When O$_5$TiW in Pmc2$_1$ is calculated with PBEsol, the conduction-band effective mass is 0.95 m0.

We ran r2SCAN on Zr2N2S in P63/mmc (-1.5% uniaxial strain along [1-100]) (remark: without LO-TO splitting) and found that its highest-frequency Γ mode without LO–TO splitting is 644 cm⁻¹.

When AuCu3Sn4 in P2/m (+0.8% biaxial strain in the (001) plane) is calculated with PBE, the D(E) averaged from about 0.2 eV below to about 0.2 eV above E$_F$ is 0.352 states/eV per atom and the average of the two in-plane principal stresses (tension taken as positive) is 0.637 GPa.

We ran PBE on CrN$_4$Nb$_2$W in Amm2 (remark: doubtful: it includes the strain energy of another functional's geometry) and found that its formation energy is -0.96 eV/atom.

We ran PBEsol on Hf$_2$N$_4$TiV in P4mm (-1.2% axial strain in the [100] direction) and found that its mean atomic volume is 10.2 Å³ per atom.

We ran PBEsol on ordered W$_{0.5}$Mo$_{0.5}$O$_3$ in P4mm (biaxially strained by +1% in the (001) plane) and found that its mean atomic volume is 14.1 Å³ per atom.

We ran PBEsol on Co$_2$Fe in C2/m (-0.75% axial strain in the [001] direction) and found that its net magnetic moment μ is 1.88 Bohr magnetons per atom.

When Hf$_3$N$_8$Sn$_3$ in R$\bar{3}$m is calculated with PBEsol, the lattice parameter a is 6.395 Å, the unit cell dimension c is 15.57 Å, the mass density is 9.066 g/cm^3, the average nearest-neighbour interatomic distance is 2.114 Å, the shortest bond length from Hf to its first coordination sphere is 2.171 Å and the longest Hf–neighbour distance in the first coordination sphere is 2.176 Å.

When GeMgO$_2$ in Pnma is calculated with HSE06@PBE, the calculated minimum vertical band gap is 1.982 eV.

When Sr2CuTeO6 in I4/m (+2.4% biaxial strain in the (001) plane) is calculated with r2SCAN, the largest local spin magnetic moment μ$_{spin}$ is 0.688 μB, the energy relative to the unstrained structure is 8.819 meV per atom and the average of the two in-plane principal stresses (tension taken as positive) is 4.550 GPa. Measurements on unstrained Sr2CuTeO6 (tetragonal double perovskite, I4/m) find an ordered moment of 0.69 μB (powder, for Cu, 1.5 K, neutron diffraction).

When cubic CTi (biaxially strained by +0.75% in the (001) plane) is calculated with PBE, the mean atomic volume is 10.3 Å³ per atom. Measurements on unstrained CTi (Fm-3m) find a volume of 10.13 Å³/atom (diffraction).

We ran SevenNet-l3i5 (machine-learned potential) on PbHfO3 in I4/mcm and found that its energy per atom referenced to the Imma structure is 4.32 meV per atom.

We ran PBE on hexagonal CuSe (pressure: 10 GPa) and found that its D(E) averaged from about 0.4 eV below to about 0.4 eV above E$_F$ is 0.322 states/eV per atom.

When wolframite-type GaO$_4$Ta is calculated with LAK, the conduction-band effective mass is 0.95 m0.

We ran PBE on Al$_5$N$_6$Sc in R3 and found that its calculated minimum vertical band gap is 4.118 eV.

When ordered InP$_{0.5}$Sb$_{0.5}$ in R3m is calculated with PBEsol, the lattice parameter a is 4.384 Å, the unit cell dimension c is 43.06 Å, the mass density is 5.316 g/cm^3, the average nearest-neighbour interatomic distance is 2.638 Å, the shortest bond length from P to its first coordination sphere is 2.537 Å and the longest P–neighbour distance in the first coordination sphere is 2.633 Å.